Calculated properties

At the r2SCAN level, Ga2AlAs2Sb (Imm2) (-2.25% uniaxial strain along [100], other dimensions held) (remark: without LO-TO splitting) shows a highest phonon wavenumber at q = 0 (without LO–TO splitting) of 372 1/cm.

At the PBE level, tetragonal Fe2Ni2N (#123) (-1.2% biaxial strain in the (001) plane) shows a strain component in the direction normal to (001) of 0.827 %.

According to PET-MAD-S 1.6+D3(BJ) (machine-learned potential), cubic ZrPtGe (#216) has a ΔEf of -1.1 eV/atom.

According to PBE, orthorhombic InGaAsBi (#25) has a theoretical energy gap of 0.0 eV.

According to r2SCAN+rVV10, orthorhombic FeTe (#67) has a DOS within ~0.4 eV of EF of 0.492 states/eV per atom and a max. atomic spin moment ms of 2.725 μB. Measurements on FeTe (P4/nmm) find an ordered moment of 2.3 μB (for Fe, approximate).

At the PBE level, orthorhombic LiH2OCl (#63) (-0.75% biaxial strain in the (100) plane) shows a mean atomic volume of 11 Å^3/atom. Experimentally, unstrained LiH2OCl (Cmcm) has a volume of 11.26 Å³/atom (173 K, diffraction).

According to PBE, tetragonal Cr2MnFe (#123) (remark: doubtful) has a frequency of the lowest Γ-point optical mode (negative values denote imaginary frequencies) of 147.4 1/cm.

At the revPBE level, LiCoO2 (P63mc) (remark: doubtful: it includes the strain energy of another functional's geometry) shows a ΔEf of -1.3 eV/atom. In experiments on LiCoO2 (R-3m), the formation enthalpy is -679.6 kJ/mol (powder, 300 K).

According to PBEsol, a 2D slab of ZrPtSe2Te2 (+3% biaxial strain in its plane) has an average electron effective mass of 0.46 m_0.

At the PBEsol level, monoclinic CuMnO2 (+1.5% uniaxial strain along [010]) shows a longest O–X distance (X = first-shell neighbor) of 1.940 Å.

According to PBE, rhombohedral In2Ga2AlSb5 (#160) has a unit-cell parameter a of 4.519 Å, a length of lattice vector c of 55.34 Å, a crystallographic density Dx of 5.114 g/cm³, a nearest-neighbor distance averaged over all atoms of 2.738 Å, a minimum first-shell coordination distance d_min of Ga of 2.690 Å and a longest Ga–X distance (X = first-shell neighbor) of 2.741 Å.

At the PBEsol level, hexagonal Ti4SiPd (#187) (remark: doubtful: it includes the strain energy of another functional's geometry) shows a ΔEf of -0.5 eV/atom.

At the BLYP level, tetragonal La2BiAlO6 (#87) shows a harmonic mean of the directional hole effective masses of 3.086 m_0.

According to PBE0, tausonite (SrTiO3) (+0.8% biaxial strain in the (110) plane) has a theoretical energy gap of 4.0 eV. Experimentally, unstrained SrTiO3 (cubic perovskite, Pm-3m) has a band gap of 3.1 eV.

According to PBE+U, GdY2Ni3Ga (Cmcm) has a mean atomic volume of 19 Å^3/atom.

According to WC, luzonite AlGa3As4 (P-43m) has a theoretical energy gap of 0.7 eV. Experimentally, Ga0.75Al0.25As (alloy, F-43m) has a band gap of 1.81 eV (film, 300 K, direct, reflectivity).

At the r2SCAN level, orthorhombic BaCr2Nb2O9 (#36) shows a total magnetic moment per atom of 0.4 μ_B/atom.

According to revTPSS, B1 ScN has a mean atomic volume of 11 Å^3/atom. In the lab, it shows a volume of 11.39 Å³/atom (diffraction).

According to LDA, trigonal CdHgS2 (#156) (+2.4% biaxial strain in the (10-10) plane, other dimensions held) has a theoretical energy gap of 0.2 eV.

According to PBE+D3(BJ), trigonal Hf2Zr2S3Se5 (#156) (+1% biaxial strain in the (0001) plane) (remark: doubtful: the gap is so narrow that the bands may be inverted) has an average electron effective mass of 0.47 m_0.

According to PBEsol, monoclinic IrPt3Si4 (#6) has a mean atomic volume of 15 Å^3/atom.

According to PBEsol, LaTaO4 (P-4m2) has a harmonic mean of the directional hole effective masses of 5.438 m_0.

According to LDA, RhCu2Al6 (P2/m) has a DOS within ~0.2 eV of EF of 0.321 states/eV per atom.

At the rev-vdW-DF2 level, 2H-WTe2 (#194) (+2.4% biaxial strain in the (0001) plane) shows a direction-averaged in-plane stress σip (positive for tension) of 3.400 GPa.

At the PBEsol level, cubic NbN shows a DOS within ~0.2 eV of EF of 0.433 states/eV per atom, an avg. Fermi velocity vF of 9.002 10⁵ m/s, a GH of 136.9 GPa, a VRH-averaged elastic modulus E of 361.7 GPa, an elastic stiffness c11 of 716.2 GPa and an elastic stiffness c12 of 146.4 GPa. Measurements on it find a shear modulus of 165 GPa (Voigt average of elastic constants measured by neutron scattering), a Young's modulus of 360 GPa (cubic, 298 K), a C11 of 608 GPa (295 K, neutron scattering) and a C12 of 134 GPa (295 K, neutron scattering).

At the WC level, trigonal Ga2PAs (#156) (+3% biaxial strain in the (0001) plane) shows a theoretical direct gap Eg,dir of 0.380 eV. When GaP0.5As0.5 (alloy, F-43m) is measured, the smallest direct gap is 2.04 eV (polycrystal, 1e+17 carriers per cm³, 300 K, electroreflectance).

According to PBEsol+U, orthorhombic Rb2MnSe2 (#72) has a total magnetic moment per atom of 1.0 μ_B/atom.

According to LDA, Ag2FeNi3O8 (R-3m) has a mean atomic volume of 10 Å^3/atom.

At the PBE level, KCl shows a mean clamped-ion dielectric constant of 2.284, a polarization-averaged long-wavelength refractive index of 1.511 and a signed birefringence (nε − nω) of 0.000. In the lab, KCl (Fm-3m) shows an electronic permittivity of 2.2 (298 K) and a refractive index of 1.49 (at 1064 nm).

According to LDA, GeS (R3m) (+1.5% biaxial strain in the (0001) plane) has a unit-cell parameter a of 3.793 Å, a length of lattice vector c of 9.212 Å, a crystallographic density Dx of 4.544 g/cm³, a nearest-neighbor distance averaged over all atoms of 2.571 Å, a minimum first-shell coordination distance d_min of S of 2.571 Å and a longest S–X distance (X = first-shell neighbor) of 2.787 Å. When unstrained GeS (amorphous) is measured, the density is 3.31 g/cm³.

At the PBE level, cubic BaTiO3 (Pm-3m) (on the lattice of PbTiO3) shows a nearest-neighbor distance averaged over all atoms of 2.148 Å and a mean bond length between the Ba site and its 12 nearest neighbours of 2.805 Å.

According to HSE06@PBE, BaHg2SnSe4 (I222) (remark: doubtful: the step to a band edge, which was taken from another method's bands, may not hold here) has a theoretical direct gap Eg,dir of 0.521 eV.